Computed values

crystal & symmetry & system & experimental value & method & remark & result \\
\hline
Ag3SO4F & P-43m, #215 & - & - & SevenNet-0 (machine-learned potential) & - & cell volume per atom 14.7 Å³ per atom \\
Ti2N & P-3m1, #164 & +2.4% shear strain between [11-20] and [1-100] & - & LDA & - & calculated E_gap 0.00 eV \\
Y3CuO6 & P-1, #2 & - & - & r²SCAN+D3(BJ)-ATM & - & cell volume per atom 12.8 Å³ per atom \\
ordered BaSn0.5Ge0.5 & Amm2, #38 & +2.25% biaxial strain in the (001) plane & - & HSEsol & - & calculated E_gap 0.00 eV \\
GeSi2 & Imma & at 2 GPa & - & HSE06 & - & calculated E_g (direct) 1.540 eV \\
Ta4Nb4MnFe & Cmmm & - & - & HISS & doubtful: the cells may be in different spin or electronic states, so their differences needn't come from the stated change & energy of mixing ΔE_mix (reference states: Ta2Nb2Mn and Ta2Nb2Fe, both in space group I4/mmm) 53.59 meV/atom \\
Zr2MoAg & P4/mmm, #123 & - & - & SevenNet-l3i5 (machine-learned potential) & doubtful: it relaxed to a cell whose proportions differ from the given one's by over 8%; without LO-TO splitting & ω_max(Γ) 183 1/cm \\
ordered Ga0.2Al0.8N & Imm2, #44 & - & - & PBEsol & - & ε_s 8.9 \\
K2BaO2 & P-3m1, #164 & - & - & r2SCAN & doubtful: two programs disagree under PBEsol & directionally averaged hole effective mass (harmonic mean) 3.930 mₑ \\
Lu4Pd3PtBi4 & P-43m, #215 & - & - & HSE06 & - & calculated E_gap 0.00 eV \\
Co2FeGa & P4/mmm, #123 & - & Co2FeGa (Fm-3m): saturation moment per atom = 1.292 μB & r²SCAN+rVV10 & - & net magnetization 1.28 μB per atom \\
Ru7Cu & Fm-3m, #225 & - & - & WC & doubtful & DOS near E_F (about ±0.2 eV) 1.348 states/eV per atom \\